SevenNet-l3i5 (machine-learned potential) predicts that GaIn3Sb4 [Amm2] (+2.4% uniaxial strain along [010]) has a cell volume per atom of 35.3 Å3/atom.

PBE gives wurtzite MgTe [P63mc] a frequency of the lowest Γ-point optical mode (negative values denote imaginary frequencies) of 39.32 cm-1.

PBE predicts that CTiO$_4$ [I4$_1$/amd] has a frequency of the lowest Γ-point optical mode (negative values denote imaginary frequencies) of 112.8 cm-1 and an orientationally averaged electronic relative permittivity ε$_r$,∞ of 6.220.

GFN1-xTB (tight binding) gives cubic indium nitride (+1% biaxial strain in the (111) plane) (remark: without LO-TO splitting) a top zone-centre optical mode of 421 cm-1. In experiments on InN (F-43m), the highest zone-centre phonon is 457 cm⁻¹ (film, Raman scattering).

RPBE predicts that a freestanding sheet of ordered W$_{0.5}$Mo$_{0.5}$Se$_2$ has an EA of 3.74 eV.

r²SCAN predicts that InAlAsCl [R3m] has a CBM effective mass of 0.52 m₀.

PET-OMAD-S (machine-learned potential) gives ScCu3Se3 [R-3] (+1.5% biaxial strain in the (0001) plane) a strain energy per atom of 3.578 meV/atom and an average in-plane normal stress (+ tensile, − compressive) of 2.094 GPa.

LDA predicts that InGa$_2$Sb$_3$ [I$\bar{4}$m2] (remark: doubtful) has a Hill-averaged shear modulus G$_H$ of 27.76 GPa, a Hill-averaged Young's modulus of 70.74 GPa, a C$_{11}$ of 92.66 GPa, a C$_{12}$ of 24.42 GPa, a C$_{13}$ of 38.75 GPa and a C$_{33}$ of 80.01 GPa.

PET-OMAD-S (machine-learned potential) gives CaMg$_2$Bi$_2$ [P$\bar{3}$m1] an incompressibility of 35 GPa. Experiment gives it a bulk modulus of 37 GPa (synchrotron XRD in a diamond anvil cell).

PBE+D3(BJ) predicts that CuInSSe [P3m1] has an enthalpy of formation of -0.38 eV per atom.

RPBE gives Ba2ZrTiO6 [Fm-3m] (-1.5% uniaxial strain along [111]) (remark: doubtful: the result may have an error that comes from the set-up or the analysis) a CBM effective mass of 0.63 m₀.

r2SCAN+rVV10 predicts that Li4TiCO6 [C2] has an enthalpy of formation of -2.37 eV per atom.